First-principles data

Cs2LiVO4 (space group Cmc21) by the RPA on the volume (on r2SCAN's orbitals) => RPA atomic volume 18.66 Å^3/atom [lab value: volume 19.02 Å³/atom (diffraction)]
tetragonal NaCuO (space group I4/mmm) by the RPA on the volume (on PBEsol's orbitals) => RPA atomic volume 15.35 Å^3/atom [lab value: volume 15.27 Å³/atom (diffraction)]
monoclinic NaBaBO3 (space group C2/m) by the RPA on the volume (on PBEsol's orbitals) => RPA atomic volume 13.52 Å^3/atom [lab value: volume 13.52 Å³/atom (296 K, diffraction)]
Au7Tl2 (space group R-3m) by the RPA on the volume (on r2SCAN's orbitals) => RPA atomic volume 20.75 Å^3/atom
Ca3SbN (space group Pm-3m) by the RPA on the volume (on r2SCAN's orbitals) => RPA atomic volume 22.73 Å^3/atom [lab value: volume 22.87 Å³/atom (diffraction)]
tetragonal SrIr2Ge2 (space group I4/mmm) by the RPA on the volume (on r2SCAN's orbitals) => RPA atomic volume 18.74 Å^3/atom
hexagonal LaAuO2 (space group P63/mmc) by the RPA on the volume (on r2SCAN's orbitals) => RPA atomic volume 19.36 Å^3/atom
CrB-type YSi (space group Cmcm) by the RPA on the volume (on r2SCAN's orbitals) => RPA atomic volume 21.41 Å^3/atom
Li3Rh2Sn3 (space group R3m) by the RPA on the volume (on r2SCAN's orbitals) => RPA atomic volume 16.06 Å^3/atom
beta-V2N (space group P-31m) by the RPA on the volume (on r2SCAN's orbitals) => RPA atomic volume 10.55 Å^3/atom
ThRu2B2 (space group Fddd) by the RPA on the volume (on r2SCAN's orbitals) => RPA atomic volume 14.83 Å^3/atom
orthorhombic WIr2 (space group Pnma) by the RPA on the volume (on r2SCAN's orbitals) => RPA atomic volume 14.70 Å^3/atom
monoclinic K2WO4 (space group C2/m) by the RPA on the volume (on r2SCAN's orbitals) => RPA atomic volume 18.07 Å^3/atom [lab value: volume 18.36 Å³/atom (diffraction)]
La2PbTe (space group R-3m) by the RPA on the volume (on r2SCAN's orbitals) => RPA atomic volume 34.77 Å^3/atom
hexagonal Mg3BN3 (space group P63/mmc) by the RPA on the volume (on r2SCAN's orbitals) => RPA atomic volume 12.38 Å^3/atom [lab value: volume 12.46 Å³/atom (diffraction)]
trigonal Mg2Al2Te2S3 (space group P-3m1) by the RPA on the volume (on r2SCAN's orbitals) => RPA atomic volume 24.17 Å^3/atom
rock-salt PbTe (space group Fm-3m) by the RPA on the volume (on r2SCAN's orbitals) => RPA atomic volume 34.06 Å^3/atom [lab value: volume 33.61 Å³/atom (298 K, diffraction)]